First-principles data

Task: estimate the r2SCAN+rVV10 result for Cd₈Ag₇Cs₂ in P3̄, #147.
Answer: volume 28 Å³ per atom

Q: What does r2SCAN+rVV10 give for copper at an interstitial site in Hg₂GeTe₄ in I4̄, #82 (remark: sensitive to the k-mesh, may include the filling of a band)?
A: The binding energy of one added Cu atom is -0.47 eV.

Task: estimate the PBEsol result for VNbTa₆P₈ in Pmm2, #25.
Answer: density 10.11 g/cm³, energy above competing phases 11 meV/atom and states at Fermi level 0.05 per eV per atom

Q: What does r2SCAN+rVV10 give for HfMg₂Te₄ in P4₁22, #91?
A: The net moment is 0.0 μB per atom.

Q: What does r²SCAN give for Y5Pt3 in P63/mcm?
A: The energy of formation is -1.0 eV per atom.

Q: What does LDA give for Ir₄Lu₃Si₄ in Immm, #71?
A: The theoretical band gap is 0.0 eV.

Q: What does r2SCAN+U give for Ni₇CdAg₂₃BaF₄₈ in P1̄, #2?
A: The volume is 14 Å³ per atom.

Q: What does r²SCAN give for a neutral Zn vacancy in Zn24Be3S26 in Cm (Zn-rich)?
A: The defect formation energy is -0.2 eV.

Q: What does HSE06 give for TaAg₃Te₄ in P4̄3m, #215?
A: The theoretical least direct gap is 2.28 eV and the theoretical band gap with spin-orbit coupling is 1.75 eV.

Q: What does r²SCAN give for Hf₃YSb₂ in P4/nmm, #129?
A: The mean surface energy of the equilibrium shape is 1.18 J/m², the share of the equilibrium shape on its main form of face is 41 %, the flatness of the equilibrium shape is 1.36, the elongation of the equilibrium shape is 1, the sphericity of the equilibrium shape is 0.90 and the formation energy of a 5 nm particle is -0.430 eV per atom.

Q: What does r2SCANh give for K7YIrTa7O24 in P1?
A: The net moment is 0.0 μB per atom.

Q: What does r²SCAN give for W₄C₃O₂ in R3̄m, #166?
A: The net moment is 0.0 μB per atom.

Q: What does HSE06 give for V₆Ca₂Ba₈O₂₅ in P3, #143?
A: The theoretical least direct gap is 3.87 eV.

Task: estimate the r²SCAN result for Cu₃Pt₈Ta in C2/m, #12.
Answer: shear modulus 80 GPa and Young's modulus 217 GPa

Q: What does r²SCAN give for a neutral nitrogen vacancy defect in Zr₄Ca₃NaN₈ in R3̄m, #166?
A: The change of the net moment by a vacancy is -2.31 μB.

Task: estimate the r²SCAN result for PbMn₄Ge in P4/nmm, #129.
Answer: largest atomic moment 3.77 μB, magnetisation 0.86 T, size of the spin polarisation at Fermi level 10 % and lead of parallel spins over the best other order -76.1 meV per magnetic atom

Q: What does r²SCAN give for Li3TeF in Pm-3m?
A: The binding energy of a hydrogen-like acceptor is 22.6 meV, the orbital radius of a hydrogen-like acceptor is 13.6 Å, the binding energy of a hydrogen-like donor is 25.72 meV, the orbital radius of a hydrogen-like donor is 12.5 Å and the static permittivity that screens a point charge is 21.8.

Task: estimate the r²SCAN result for Au₈Sc₆CaBaGe₈ in P3, #143.
Answer: bulk modulus 86 GPa

Q: What does r²SCAN give for ZrNiN₂ in R3̄m, #166?
A: The net moment is 0.0 μB per atom.

Task: estimate the r²SCAN result for Ti₂HfC in Cmmm, #65.
Answer: shear modulus 77 GPa and Young's modulus 194 GPa

Task: estimate the r²SCAN result for Nb₂TaC₂ in R3̄m, #166.
Answer: density 10.07 g/cm³, energy above competing phases 31 meV/atom, cohesive energy 7.86 eV/atom and states at Fermi level 0.32 per eV per atom

Q: What does r²SCAN give for Pd₇B₄(100) surface in C2/c, #15?
A: The work function is 4.6 eV.

Task: estimate the r²SCAN result for CuY₂NaSe₄ in Cmcm, #63.
Answer: bulk modulus 48 GPa

Q: What does r²SCAN give for Zn₂GeO₄ in P4₁22, #91?
A: The energy of formation is -1.8 eV per atom.

Q: What does r²SCAN give for TiAs(101̄0) surface in P6₃/mmc, #194?
A: The surface energy is 1.2 J/m².

Q: What does HSE06 give for ZnCd₂TeSe₂ in P3m1, #156?
A: The theoretical band gap is 0.8 eV.

In experiments on VO2 (P21/c), the density is 4.65 g/cm³ (specific gravity) and the cohesive energy is 5.96 eV per atom (heats of formation).
Q: What does r2SCAN+rVV10 give for VO2 in P21/c?
A: The density is 4.22 g/cm³, the energy above competing phases is 42 meV/atom and the cohesive energy is 6.19 eV/atom.

Q: What does r2SCAN+rVV10 give for Ga₂Zn₆HgS₉Cl₂ in Imm2, #44?
A: The bulk modulus is 43 GPa.

In experiments on Fe (Im-3m), the volume is 11.73 Å³/atom (diffraction).
Task: estimate the r²SCAN result for Fe in Fmmm, #69.
Answer: volume 12 Å³ per atom

Task: estimate the r²SCAN result for Pt₂Ca₂O₇(110) surface in Fd3̄m, #227.
Answer: surface energy 1.6 J/m²

Task: estimate the r²SCAN result for Al₃Ru₄Ta in P4/mmm, #123.
Answer: theoretical band gap 0.0 eV

Q: What does r²SCAN give for Ir₂ScSi₂ in I4/mmm, #139?
A: The shear modulus is 102 GPa and the Young's modulus is 261 GPa.